AlB2-type NbB2 (P6/mmm): calculated and measured properties

### Band gap
| source | value | notes |
|---|---|---|
| BLYP | 0.00 eV | calculated |
| mBEEF | 0.00 eV | calculated |
| PBE+rVV10L | 0.00 eV | calculated |
| DFT-PBE | 0.00 eV | calculated |
| GW (G0W0 from PBE) | 0.00 eV | calculated |
| optB88-vdW | 0.00 eV | calculated |
| DFT-HSE06 | 0.00 eV | calculated |
| revPBE | 0.00 eV | calculated |
| LAK | 0.00 eV | calculated |
| DFT (LDA) | 0.00 eV | calculated |
| r2SCAN+SOC | 0.00 eV | calculated |
| HISS+SOC | 0.00 eV | calculated |
| SG4 | 0.00 eV | calculated |
| DFT-PBEsol | 0.00 eV | calculated |
| experiment | 0 eV | AlB2 type, a metal, no gap |

### Lattice thermal conductivity at 300 K
| source | value | notes |
|---|---|---|
| DFT-r2SCAN | 83 W/(m K) | calculated |
| experiment | 16.7 W/(m K) | thermal conductivity, hexagonal |
| experiment | 17 W/(m K) | thermal conductivity, C32, hexagonal |
| experiment | 16.75 W/(m K) | thermal conductivity, 293 K |

### Electron-phonon coupling
| source | value | notes |
|---|---|---|
| DFT-r2SCAN | 0.801 | calculated |
| DFT-PBEsol | 0.685 | calculated |
| linear response in PBEsol | 0.69 | calculated |
| linear response in r2SCAN | 0.81 | calculated |
| experiment | 0.36 | polycrystal, by McMillan's formula, McMillan formula from calorimetric Tc and Debye temperature |